| Formula | Space group | System | experiment | Theory | Remark | Electron affinity [eV] |
|---|---|---|---|---|---|---|
| rock-salt rubidium bromide | - | (110) slab, 9.9 Å thick | - | PBE0@PBE | - | 1.13 |
| Si2CGe | R3m | (11-20) slab, 3.4 Å thick | - | DFT-PBE | - | 4.18 |
| SrCa2MgPb2 | Pmn21 | (100) surface, 7.6 Å film | - | DFT-PBEsol | - | 2.86 |
| ordered CrI0.5Cl2.5 | - | ultrathin sheet | - | WC | doubtful | 5.10 |
| GaAl5N6 (gallium aluminum nitride) | - | (10-10) surface slab, film thickness ca. 9 Å, Miller–Bravais indices {11-20} in the hexagonal parent, Sc substitution at the outermost Al positions | - | DFT-PBEsol | - | 1.74 |
| ordered Hg0.5Cd0.5Se | - | (11-20) surface slab, ~9 Å thick, outermost Se replaced by S | - | DFT-PBEsol | - | 4.67 |
| CrSiTe3 | R-3 | sheet, 2 layers | - | WC | - | 4.55 |
| InScAl2O6 | P21/c | (001) surface, 10.3 Å film | - | PBEsol0 | - | 4.54 |
| gallium(III) nitride | - | (10-10) slab, 5.5 Å thick | electron affinity = 4.06 eV ((10-10) face, scanning tunnelling spectroscopy in vacuum) | PBEsol+D3(BJ) | - | 3.82 |
| Ga2S2Se | Imm2 | (100) slab, 5.6 Å thick | - | HSE06@PBE | - | 3.96 |
| SrPbHf2O6 (strontium lead hafnium oxide) | I-42m | (100) slab, 11.4 Å thick | - | WC | - | 2.63 |
| LuTlAsCl | R3m | sheet, 2 layers | - | DFT (LDA) | doubtful | 4.22 |
| Sr2GaSbO6 | I4/m | (100) slab, 8.3 Å thick | - | DFT-PBEsol | - | 4.82 |
| silicon dioxide | - | (100) surface slab, thickness ≈ 8 Å | - | DFT-PBE | - | 4.07 |
| Ga2NAs | R3m | (11-20) slab, 5.4 Å thick | - | DFT-r2SCAN | - | 4.59 |
| PbFCl-type zirconium oxide sulfide | - | (100) slab, 9.0 Å thick | - | DFT-PBE | - | 4.35 |
| BiSbSe2Te | R3m | ultrathin sheet, 2 monolayers | - | HSE06@PBE | - | 4.57 |
| PbFCl-type BaFI | - | (100) slab, 9.2 Å thick | - | DFT-PBE | - | 0.89 |
| In2CTe | R3m | (11-20) slab, 7.9 Å thick | - | DFT-PBEsol | - | 4.20 |
| niobium mononitride | I4_1md | (110) slab, 17.5 Å thick | - | DFT (LDA) | - | 2.67 |
| tetragonal rutile stannic oxide | - | (001) slab, 8.1 Å thick | SnO2 (P42/mnm): electron affinity = 4.5 eV | DFT-PBE | - | 6.00 |
| HgSbS3 | P-1 | ultrathin sheet, 1L nanosheet | - | DFT (LDA) | - | 4.94 |
| anatase-type zirconium oxide | - | (110) slab, 7.1 Å thick | ZrO2 (phase not stated): electron affinity = 2.5 eV | HSE06@PBE | - | 1.87 |
| manganese trichloride | P3_212 | ultrathin sheet, 2 monolayers | - | rVV10 | not the ground state | 6.23 |
| c-boron nitride | - | (110) slab, 6.4 Å thick | BN (cubic, F-43m): electron affinity = -0.3 eV | MS2 | - | 4.03 |
| ordered Sc0.5Ga0.5N | P3m1 | (11-20) slab, 8.5 Å thick | - | DFT (LDA) | - | 2.93 |
| 6H-zinc(II) sulfide | - | (10-10) slab, 10.9 Å thick | ZnS (zincblende, F-43m): electron affinity = 3.9 eV | HSE06@PBE | - | 3.73 |
| ordered Hf0.25Zr0.75S2 | P-3m1 | ultrathin sheet, 1L nanosheet | - | optB88-vdW | - | 5.39 |
| CdBe4S3Se2 | R3m | (11-20) surface, 3.6 Å film | - | DFT-PBEsol | - | 3.15 |
| ordered AlP0.5Sb0.5 | P3m1 | (11-20) slab, 6.1 Å thick | - | DFT (LDA) | - | 4.77 |
| dilead trioxide | Cmcm | (010) slab, 11.1 Å thick | - | DFT-PBEsol | - | 4.07 |
| zinc-blende ZnO | - | (110) slab, 4.8 Å thick | ZnO (hexagonal, P63mc): electron affinity = 4.57 eV | DFT-PBEsol | - | 4.40 |